Formula; Symmetry; measured; Method; Remark; Result
ZrNi4Ru; F-43m; -; r²SCAN; -; "electrons per atom (filled shells, Zr 4d) 3.1; band centre from the Fermi level (filled shells, Zr 4d) -2.70 eV; electrons per atom (filled shells, Ni 3d) 8.8; band centre from the Fermi level (filled shells, Ni 3d) -2.20 eV; electrons per atom (filled shells, Ru 4d) 7.4; band centre from the Fermi level (filled shells, Ru 4d) -2.23 eV"
ZrPd7Ga2; I4/mmm; -; r²SCAN; -; resistivity times mean free path along worst axis 48.4 ×10⁻¹⁶ Ω m²
Ti4CoPd3; P4/mmm; -; r2SCAN + SOC; -; "orbital moments (spins along c, Co) 0.039 μB; orbital moments (spins along a, Co) 0.037 μB"
manganese(III) oxychloride (MnOCl); P2_1/m; -; r2SCAN+U+rVV10; -; "nearest neighbours (Mn–O) 1.92 Å; nearest neighbours (Mn–Cl) 2.26 Å"
Ca3PdAl3; C2/m; -; r²SCAN; -; bulk modulus 45 GPa
Sr2YBiO6; P2_1/c; -; HSE06; -; calculated band gap 3.8 eV
Ca3Ni3Si2; Pnma; volume 20.84 Å³/atom (diffraction); r²SCAN; -; volume 20 Å³/atom
K3NpCl6; R-3; -; r2SCAN+rVV10; -; magnetisation 0.14 T
ScCuP2; Fmm2; -; r²SCAN; -; states at the Fermi level 0.15 per eV per atom
Dy2Cu2In; P4/mbm; -; r²SCAN; -; "colour CIELAB (L*) 74; colour CIELAB (a*) 7; colour CIELAB (b*) 0.00; colour CIELAB (C*) 7"
Mn2Zr3Se8; C2/m; -; r2SCAN+rVV10 shifted to the HSE06 gap; -; "calculated onset above band gap 0.18 eV; onset of direct absorption at 10 per μm 1.84 eV; direct absorption at 589 nm 19 per μm; efficiency of an ideal solar cell 0.5 μm thick by direct absorption 27.6 %"
CrZrSe3; R-3; -; r²SCAN; metallic, and in good metals electrons carry most of the heat; "bulk over shear modulus 1.88; longitudinal sound speed 4.69 km/s; transverse sound speed 2.62 km/s; mean sound speed 2.91 km/s; Debye temperature 307 K; minimum lattice thermal conductivity 0.69 W/(m K)"
Sr2RhPt3Sn4; P-4m2; -; r²SCAN; -; "electrons per atom (filled shells, Rh 4d) 8.6; band centre from the Fermi level (filled shells, Rh 4d) -2.23 eV; electrons per atom (filled shells, Pt 5d) 9.1; band centre from the Fermi level (filled shells, Pt 5d) -3.53 eV; electrons per atom (filled shells, Sn 5s) 1.5; band centre from the Fermi level (filled shells, Sn 5s) -7.80 eV"
ZnFeO(BO3); Pmc2_1; -; r2SCAN+U; -; distance to the next valence band of its spin 0.00 eV
Y3AuGa3Ge2; P-62m; -; r²SCAN; -; resistivity times mean free path along worst axis 22.6 ×10⁻¹⁶ Ω m²
CsPtIO6; P312; -; r2SCAN shifted to the HSE06 gap; -; "refractive index at long wavelengths 1.94; electronic permittivity 3.76; refractive index at 589 nm 2.00; birefringence at long wavelengths 0.190; birefringence at 589 nm 0.224; Abbe number 22"
K3PmHo2S6; C2/m; -; r2SCAN+rVV10 shifted to the HSE06 gap; -; "refractive index at 589 nm (perpendicular to the ab plane) 2.17; refractive index at 589 nm (along b) 2.31; refractive index at 589 nm (along a) 2.31"
Tl2CaSnCl6; R3; -; r2SCAN + SOC; -; "valence spin splitting 0.00 meV; conduction spin splitting 25 meV; conduction spin splitting coefficient α 0.19 eV Å"
Ti2Nb6Rh; C2/m; -; r²SCAN; -; resistivity times mean free path along worst axis 11.5 ×10⁻¹⁶ Ω m²
Ta5Mn; Cmmm; -; r²SCAN; -; net moment 0.0 μB/atom
C12H17OP; P2_1; -; HSE06; -; "calculated least direct gap 5.12 eV; calculated band gap with spin-orbit coupling 5.04 eV"
Ca3In2P4; Pnnm; -; r²SCAN; -; "electron mass (along c) 0.17 m_e; electron mass (along a) 1.6 m_e; electron mass (along b) 1.6 m_e"
WNi4Pt5; P4/mmm; -; r²SCAN; -; "electrons per atom (filled shells, W 5d) 4.9; band centre from the Fermi level (filled shells, W 5d) -3.47 eV; electrons per atom (filled shells, Ni 3d) 8.7; band centre from the Fermi level (filled shells, Ni 3d) -1.99 eV; electrons per atom (filled shells, Pt 5d) 9.0; band centre from the Fermi level (filled shells, Pt 5d) -3.93 eV"
C3H5Cl3MnN2; C2/c; -; r2SCAN+rVV10; -; "field gradient Vzz (Mn) -1.78 ×10²¹ V/m²; field gradient's asymmetry (Mn) 0.61; quadrupole coupling size (Mn) 14.2 MHz; highest NQR line (Mn) 4.01 MHz"
Sc3CuN; Imma; -; r²SCAN; -; "states at the Fermi level per eV per atom of its element (Sc 3d) 0.93; states at the Fermi level per eV per atom of its element (Cu 3d) 0.084; states at the Fermi level per eV per atom of its element (N 2p) 0.041"
V4Mo3Mn; P4/mmm; -; r²SCAN; -; "Neel temperature 1200 K; mean field temperature 2150 K; Curie Weiss temperature -2850 K; magnon bandwidth 836 meV; fastest magnon speed 130 km/s; slowest magnon speed 57 km/s"
Y6RuRh5; Cmmm; -; r²SCAN; -; "width of hyperbolic range 0.00 eV; mean interband ε2 from 800 to 2500 nm 35"
Nb12Rh3Ir; Pmmm; -; r²SCAN; -; "reflectance (450 nm) 65 %; reflectance (550 nm) 67 %; reflectance (633 nm) 65 %; reflectance (650 nm) 66 %"
CoZn4; I4/m; -; r²SCAN; -; "interband ε2 (3 eV) 20; interband ε2 (5 eV) 7.3"
Sb4(P2Se6)3; P21/c; -; r2SCAN+rVV10; -; "electrons per atom (filled shells, Sb 5s) 1.9; band centre from the valence band top (filled shells, Sb 5s) -8.12 eV; electrons per atom (filled shells, Sb 5p) 2.4; electrons per atom (filled shells, P 3p) 3.0; electrons per atom (filled shells, Se 4p) 4.4; band centre from the valence band top (filled shells, Se 4p) -2.31 eV"
LaMgAg2; R-3m; -; r²SCAN; -; states at the Fermi level 0.81 per eV per atom
Nb2FeB2; Immm; -; r²SCAN; -; "resistivity times mean free path along worst axis 15.1 ×10⁻¹⁶ Ω m²; spin polarisation of current 20 %"